Within PET-MAD-S 1.6 (machine-learned potential), ordered HgSn0.5Ge0.5As2 (Fmm2) is found to have a mean atomic volume of 27 Å3/atom.
Within DFT (PBEsol), Li2NiO2 (P-3m1) is found to have a mean atomic volume of 8 Å3/atom. Experiment gives Li2NiO2 (Immm) a volume of 9.39 Å³/atom (diffraction).
BaAg2BiAs (P4/nmm) was studied in r2SCAN meta-GGA, where its mean atomic volume equals 26 Å3/atom.
TiNbAl6 (P4/mmm) was studied in DFT (PBEsol), where its mean atomic volume equals 16 Å3/atom.
Within MACE-MPA-0 (machine-learned potential), PtPdNi2Ge4 (Pm) is found to have a mean atomic volume of 15 Å3/atom.
BaPdCuGa2 (P4/nmm) was studied in PET-OMat-S (machine-learned potential), where its mean atomic volume equals 22 Å3/atom.
Within PET-OMat-S (machine-learned potential), Nb2Mn3Si (P6_3/mmc) is found to have a mean atomic volume of 13 Å3/atom.
Within HISS, CsHfTe2 (R3m) is found to have a mean atomic volume of 34 Å3/atom.
Y6P2As3Sb (C2/m) was studied in PET-OMat-S (machine-learned potential), where its mean atomic volume equals 25 Å3/atom.
SnZrBr6 (R-3) was studied in PET-OMat-S (machine-learned potential), where its mean atomic volume equals 34 Å3/atom.
Within PET-MAD-S 1.6 (machine-learned potential), GeScGaTe4 (I-4) is found to have a mean atomic volume of 35 Å3/atom.
Within PET-MAD-S 1.6 (machine-learned potential), Sc5Sb4S (I4/mmm) is found to have a mean atomic volume of 24 Å3/atom.
Within r2SCAN meta-GGA, Mg2ZnHgTe4 (Pm) is found to have a mean atomic volume of 33 Å3/atom.
Within PET-MAD-S 1.6 (machine-learned potential), Ca2LaIr (Pnma) is found to have a mean atomic volume of 30 Å3/atom.
CdSiP2 (cadmium silicon phosphide) (I-42d) was studied in PET-OMAD-S (machine-learned potential), where its mean atomic volume equals 21 Å3/atom.
Within r2SCAN meta-GGA, lithium niobite (LiNbO2) is found to have a mean atomic volume of 10 Å3/atom. When it is measured, the volume is 9.66 Å³/atom (diffraction).
Within SevenNet-0 (machine-learned potential), Hf3Zr2C5 (I4/mmm) is found to have a mean atomic volume of 13 Å3/atom.
Within r2SCAN meta-GGA, CsKPb2Br6 (Amm2) is found to have a mean atomic volume of 37 Å3/atom.
Within HSE06 hybrid DFT, tetragonal perovskite lead titanate is found to have a mean atomic volume of 14 Å3/atom. Experiment gives it a volume of 12.68 Å³/atom (298 K, diffraction).
In12C2PN3 (P1) was studied in PET-MAD-S 1.6 (machine-learned potential), where its mean atomic volume equals 18 Å3/atom.
Pb2MgGeSe4 (Pmm2) was studied in PET-OMat-S (machine-learned potential), where its mean atomic volume equals 26 Å3/atom.
As2SeSBr2 (Pm) was studied in r2SCAN+D3(BJ), where its mean atomic volume equals 26 Å3/atom.
NaMg2AlSeS3 (Cm) was studied in HSE06 hybrid DFT, where its mean atomic volume equals 24 Å3/atom.
Within MACE-MPA-0 (machine-learned potential), Sr4Ni2AgAuAl8 (Cm) is found to have a mean atomic volume of 22 Å3/atom.